With DFT-r2SCAN, we obtain for vysotskite (palladium monosulfide) (at p = 6 GPa) a volume of 16.6 Å³ per atom. In experiments on PdS (P42/m) at ambient pressure, the volume is 17.07 Å³/atom (diffraction).